| Formula | Symmetry | System | experimental value | Method | Remark | Result |
|---|---|---|---|---|---|---|
| Pd2InAs | Pmn21 | (100) surface, 3.5 Å film | - | PET-MAD-S 1.6 (machine-learned potential) | - | surface energy 0.84 J/m² |
| Hf2Zr2N3 | R3m | (11-20) surface, 6.4 Å film | - | DFT-r2SCAN | doubtful: it includes the strain energy of another functional's geometry | surface energy 2.44 J/m² |
| SnTiO$_{4}$ | Pmn2$_{1}$ | - | - | rigid-ion Morse (force field) | - | volume 11.2 Å³ per atom |
| silver(I) iodate | P6$_{3}$ | W-on-I substitution, doped with 25% tungsten | - | DFT-r2SCAN | - | change in volume per atom -4.471 % |
| La2TiBiO6 | R3 | neutral La vacancy (site 2 of 2), 30-atom cell, from the pure elements | - | DFT-PBE | - | formation energy 3.99 eV |
| BaCo2As2O8 | R-3 | - | volume 13.08 Å³/atom (293 K, diffraction) | DFT-PBE | - | volume 13.6 Å³ per atom |
| MgCd$_{2}$ZnO$_{4}$ | P3m1 | neutral Zn vacancy, periodic cell with 32 atoms | - | DFT-PBEsol | doubtful: the moment doesn't fit the electron count, so bands are partly filled on this k-mesh | net spin moment of the cell 1.556 μB; largest spin moment on one atom 0.321 μB |
| Ge$_{4}$Si | C2/m | - | - | DFT-PBEsol | - | lattice constant a 13.21 Å; lattice constant b 3.990 Å; lattice constant c 9.750 Å |
| TiSn4S10 | C2/m | - | - | PBE+D3(BJ) | - | hole mass (harmonic mean over directions) 0.498 m_e |
| NaBiSn$_{2}$O$_{6}$ | R3 | neutral Sn vacancy (site 1 of 2), periodic cell with 30 atoms | - | DFT-PBE | - | theoretical widest gap near the Fermi level 0.652 eV; theoretical gap between filled and empty levels 0.564 eV |
| Sc$_{3}$InN$_{4}$ | Cmmm | Ge-on-N substitution (next to 2 In and 4 Sc), site fraction 1/16 | - | SevenNet-0 (machine-learned potential) | - | substitution energy 5.21 eV |
| ScBSe$_{3}$ | I-4m2 | (100)-oriented surface, thickness t = 7.2 Å | - | DFT-r2SCAN | - | ionization potential 5.82 eV |
| Zn3Se2S | Imm2 | - | - | Stillinger-Weber (force field) | - | volume 21.9 Å³ per atom |
| MoSiC2 | P63mc | (11-20) surface, 4.6 Å film | - | DFT-PBEsol | - | density of states within about 0.2 eV of the Fermi level 0.324 states/eV per atom |
| B2 MgSc | - | (110)-oriented surface, thickness t = 12.6 Å | - | r2SCAN+rVV10 | - | density of states within about 0.2 eV of the Fermi level 1.249 states/eV per atom |
| PtTe | R-3m | - | volume 22.65 Å³/atom (diffraction) | rev-vdW-DF2 | - | volume 23.2 Å³ per atom |
| stishovite (silicon(IV) oxide) | - | - | - | LAK | - | hole mass (harmonic mean over directions) 1.259 m_e |
| HfZrSi$_{2}$ | - | (001) film, with a thickness of about 12 Å, orientation given in the ordered crystal's own axes | - | DFT-PBEsol | - | lattice constant a 6.452 Å; lattice constant b 6.882 Å; mean distance to the nearest neighbour 2.543 Å; height between the outermost atoms 11.03 Å |
| SbGaSe$_{2}$Te | - | sheet | - | DFT-PBEsol | - | lattice constant a 3.912 Å; mean distance to the nearest neighbour 2.747 Å; height between the outermost atoms 6.566 Å; mean distance from Ga to its 6 nearest neighbours 2.683 Å |
| HfSiN$_{2}$O | P2$_{1}$ | In-on-Si substitution, site fraction 1/6 | - | PET-OMat-S (machine-learned potential) | - | substitution energy 4.75 eV |
| MnRe$_{3}$Ni$_{8}$In$_{4}$ | Pm-3m | - | - | DFT-PBE | - | net magnetic moment 0.44 μB per atom |
| Si$_{5}$GeN$_{8}$ | Pm | neutral Si vacancy (site 1 of 5), relative to the pure elements, supercell of 28 atoms | - | DFT-PBE | doubtful: it includes the strain energy of another functional's geometry | formation energy 11.27 eV |
| KCu3S2 | C2/m | (100) surface, 6.6 Å film | - | BLYP | - | work function 2.80 eV |
| Mg$_{2}$PtAg | P4/mmm | (110)-oriented surface, thickness t = 8.8 Å | - | DFT-PBEsol | - | work function 4.08 eV |
| β-gallium monosulfide | - | - | - | r2SCAN+D3(BJ)-ATM | - | hole mass (harmonic mean over directions) 0.503 m_e |
| CaMgCo4S8 | F-43m | - | - | DFT (LDA) | - | theoretical band gap 0.61 eV |
| AlSb | F-43m | (110) surface, 10.9 Å film | ionisation energy 5.22 eV ((110) face) | DFT-r2SCAN | - | ionization potential 5.07 eV |
| KVH$_{3}$ | Pm-3m | Cr-on-vanadium substitution, site fraction 1/8 | - | DFT-r2SCAN | - | net spin moment of the cell 1 μB; largest spin moment on one atom 3.788 μB |
| SiGe | R-3m | As substituting for Ge (next to 4 Ge), 1 in 16 | - | PET-OMAD-S (machine-learned potential) | - | substitution energy 0.41 eV |
| InGaN2 | P3m1 | - | In0.5Ga0.5N (alloy, wurtzite, P63mc): band gap 1.75 eV (film, 295 K, optical absorption) | RPBE | - | theoretical smallest direct gap 0.499 eV |
| PdSn | Pnma | (100) surface, 12.2 Å film | - | DFT-PBEsol | doubtful | density of states within about 0.2 eV of the Fermi level 0.381 states/eV per atom |
| PdAuSn$_{8}$ | C2 | - | - | DFT-r2SCAN | - | density of states within about 0.4 eV of the Fermi level 0.393 states/eV per atom |